DFT results

PBE run on SnS2 (I-42d, #122), (1 1 0)-oriented surface, 5.7 Å thin film finished: IP = 5.79 eV [observed: SnS2 (P-3m1): ionisation energy 6.44 eV (single crystal, 300 K, slight surface contamination, possible band bending, XPS)]
PBEsol run on NiIrSi2 (Pmm2, #25) (remark: doubtful: it includes the strain energy of another functional's geometry) finished: E_f = -0.55 eV atom⁻¹
PBEsol+D3(BJ) run on wurtzite ZnO (P63mc), (10-10) surface, 11.2 Å film finished: surface energy σ = 1.58 J/m2
WC run on NiCo4Fe5 (P4/mmm, #123), (1 1 0)-oriented surface, 5.9 Å thin film finished: maximum site-projected spin moment = 3.024 μB
PBE run on Al6GaLuO12 (R3, #146) finished: E_f = -2.89 eV atom⁻¹
PBEsol run on ordered Cs0.5Rb0.5O (Imm2, #44), (1 0 0)-oriented surface, 4.2 Å thin film finished: IP = 2.01 eV
PBEsol run on TiTaSi4 (F222) finished: N(E) within ~0.2 eV of EF = 0.254 states/eV per atom
PBEsol run on Ti4CN (Cmmm, #65), point defect Mo(Ti) (next to 2 C and 1 N), on 1 of 16 sublattice sites finished: N(E) within ~0.4 eV of EF = 0.540 states/eV per atom
r2SCAN run on WTe2, neutral point defect V(Te) in a sheet, Te-rich case, periodic cell with 36 atoms (remark: doubtful: it includes the strain energy of another functional's geometry) finished: ΔEf = 2.15 eV
PBEsol run on CoNiGe2 (Pmc21), (010) surface, 11.7 Å film finished: surface energy σ = 2.10 J/m2
PBEsol run on CuSe (F-43m, #216), (1 1 0)-oriented surface, 3.8 Å thin film finished: surface energy σ = 0.50 J/m2
HSE06@PBE run on β-InSe, two-dimensional crystal, 3 ML finished: theoretical lowest direct band-gap energy E_dir = 1.431 eV [observed: InSe (P63/mmc): band gap 1.34 eV (as the energy of the lowest free exciton, at 17 K, by optical absorption, on a single crystal)]
PBEsol run on NaFeAs (P4/nmm) finished: N(E) within ~0.4 eV of EF = 0.579 states/eV per atom
PBE run on ordered Cd0.5Zn0.5S0.5Se0.5 (P3m1, #156), (11-20)-oriented surface, 4.1 Å thin film finished: E_vac − E_CBM = 3.63 eV
GFN1-xTB (tight binding) run on ordered Sn0.1Ge0.1Si0.8C (Pm, #6) finished: atomic volume = 11.6 Å³/atom
HSE06@PBE run on ordered Ga0.4Al0.6Sb (Cm, #8), (0 1 0)-oriented surface, 6.6 Å thin film finished: theoretical lowest direct band-gap energy E_dir = 1.020 eV
SevenNet-l3i5 (machine-learned potential) run on Al2PAs (R3m), (11-20) surface, 17.7 Å film finished: surface energy σ = 0.75 J/m2
PBEsol run on VTaO5 (Pmn2_1, #31), (1 0 0)-oriented surface, 5.6 Å thin film finished: E_vac − E_CBM = 5.04 eV
PBEsol run on PbHgTi4C2 (P-6m2, #187), neutral point defect Hg(Pb), 32-atom supercell finished: N(E) within ~0.4 eV of EF = 0.507 states/eV per atom
LAK run on wurtzite AlSb, (11-20)-oriented surface, 8.7 Å thin film (remark: doubtful: it includes the strain energy of another functional's geometry) finished: surface energy σ = 0.60 J/m2
LDA run on NiFe3B2 (Fmm2, #42), (1 1 0)-oriented surface, 3.5 Å thin film finished: surface energy σ = 3.09 J/m2
PET-OMat-S (machine-learned potential) run on Sn3N4 (P31c, #159), neutral point defect V(N) (site 3 of 4), N-rich case, periodic cell with 28 atoms finished: ΔEf = 0.86 eV
BLYP run on Zr3GeO8 (I-42m, #121), point defect In(Zr) (8-fold site), on 1 of 6 sublattice sites finished: maximum site-projected spin moment = 0.077 μB
PBEsol run on ordered SnS1.5Te0.5 (Imm2, #44), (1 1 0)-oriented surface, 5.4 Å thin film finished: E_vac − E_CBM = 4.72 eV
PBEsol run on B2CS (R3m), (11-20) surface, 5.8 Å film finished: surface energy σ = 1.32 J/m2
PBE run on RuFe2Ni (P4/mmm), (110) surface, 8.4 Å film finished: vacuum work function = 4.77 eV
r2SCAN run on Ag3As (P6_3/mmc, #194) finished: N(E) within ~0.4 eV of EF = 0.270 states/eV per atom
PBEsol run on L10 ZnNi (P4/mmm, #123), (1 1 0)-oriented surface, 7.7 Å thin film (remark: doubtful: it includes the strain energy of another functional's geometry) finished: surface energy σ = 1.96 J/m2
PBEsol run on Mo2W (Fmmm, #69), (1 0 0)-oriented surface, 7.8 Å thin film finished: vacuum work function = 4.16 eV
PBE run on VTiSi4 (Amm2, #38), (0 1 0)-oriented surface, 3.5 Å thin film finished: average nearest-neighbour interatomic distance = 2.449 Å, slab thickness between the outermost nuclei = 2.991 Å, shortest nearest-neighbor distance = 2.368 Å
optB86b-vdW run on PbS, (001)-oriented slab, approx. thickness 12 Å, Hg instead of the outermost Pb finished: vacuum work function = 5.68 eV
PBEsol run on TaTiAl8 (P2/m) finished: N(E) within ~0.4 eV of EF = 0.551 states/eV per atom